{"compound": "orthorhombic MgB7", "space_group": "Imma", "method": "HSE06", "theoretical band gap [eV]": 2.17, "measured": "band gap = 1.9 eV (single crystal, UV-vis spectroscopy)"}
{"compound": "orthorhombic HfAu3", "space_group": "Pmmn", "method": "r²SCAN+rVV10", "theoretical band gap [eV]": 0.00}
{"compound": "ytterbium gallium garnet (Yb3Ga5O12)", "method": "HSE06+D3", "theoretical band gap [eV]": 4.95}
{"compound": "trigonal MgGa2H8", "space_group": "P-3m1", "method": "HSE06", "theoretical band gap [eV]": 4.87}
{"compound": "tetragonal Ag2HgSiSe4", "space_group": "I-4", "method": "HSE06", "theoretical band gap [eV]": 1.33}
{"compound": "Hg2CdO2(SeO4)", "space_group": "P-1", "method": "HSE06", "theoretical band gap [eV]": 2.65}
{"compound": "rhombohedral GdBiTe3", "space_group": "R3m", "method": "HSE06", "theoretical band gap [eV]": 1.42}
{"compound": "tetragonal Cd8PbGe7P16", "space_group": "I-4", "method": "r²SCANh", "theoretical band gap [eV]": 1.51}
{"compound": "rhombohedral Cu4TiTe4", "space_group": "R3m", "method": "HSE06", "theoretical band gap [eV]": 0.24}
{"compound": "CoAl2O4 spinel", "method": "HSE06", "theoretical band gap [eV]": 5.09, "measured": "CoAl2O4 (Fd-3m): band gap = 3.9 eV (powder, nanostructure, diffuse reflectance)"}
{"compound": "Bi4SnTe7", "space_group": "P-3m1", "method": "HSE06", "theoretical band gap [eV]": 0.67}
{"compound": "tetragonal Ca3MgTe4", "space_group": "P4/mmm", "method": "G0W0 with spin-orbit coupling", "theoretical band gap [eV]": 2.54}
{"compound": "monoclinic BaCuBr3", "space_group": "P21/c", "method": "HSE06", "theoretical band gap [eV]": 4.13}
{"compound": "ZrO2", "space_group": "Pbcn", "method": "r²SCAN", "theoretical band gap [eV]": 4.85, "measured": "ZrO2 (phase not stated): band gap = 5.8 eV"}
{"compound": "rhombohedral ScIn3S6", "space_group": "R3", "method": "HSE06", "theoretical band gap [eV]": 2.31}
{"compound": "CoTiO3", "space_group": "R-3", "method": "r²SCAN+U", "theoretical band gap [eV]": 2.88, "measured": "band gap = 2.28 eV"}